Simulation summary

We ran PBE on wurtzite indium monoarsenide (P6_3mc) and found that its formation energy is -0.26 eV/atom. When InAs (F-43m) is measured, the formation enthalpy is -58.6 kJ/mol (298 K).

When the (11-20) facet of trigonal C2Si (P3m1) (film thickness 5.9 Å) is calculated with r2SCAN+rVV10, the electron affinity is 4.67 eV.

When tetragonal ordered Zr0.5Ti0.5O2 (I-4m2) is calculated with PBEsol, the theoretical band gap is 2.25 eV. As measured, Zr0.5Ti0.5O2 (alloy, Pbcn) has a band gap of 3.65 eV (diffuse reflectance at room temperature).

When monoclinic AlCl3 (aluminium trichloride) (C2/m) is calculated with PBE0@PBE, the theoretical smallest direct gap is 7.447 eV.

When the (11-20) facet of AlB2-type magnesium diboride (film thickness 9.1 Å) is calculated with LDA, the work function is 4.66 eV.

We ran PBE+D4 on the (10-10) facet of wurtzite gallium mononitride (P6_3mc) (film thickness 8.3 Å) (remark: doubtful: it includes the strain energy of another functional's geometry) and found that its surface energy is 2.10 J/m2.

We ran PBEsol on the (100) facet of orthorhombic Ni2InSb (Pmn2_1) (film thickness 7.7 Å) and found that its surface energy is 1.25 J/m2.

We ran r²SCAN on cubic KNaBiNbO6 (F-43m) (remark: doubtful) and found that its theoretical band gap is 1.08 eV.